Task: estimate the r²SCAN result for CuCNS (P6_3mc, #186) (remark: without LO-TO splitting).
Answer: highest zone-center phonon frequency 2207 cm⁻¹
Experimentally, CuCNS (3-layer polytype, R3m) has a highest zone-centre phonon of 2173 cm⁻¹ (powder, Raman).

Task: estimate the optPBE-vdW result for FePt2Ni (P4/mmm, #123).
Answer: net magnetic moment 1.15 μB per atom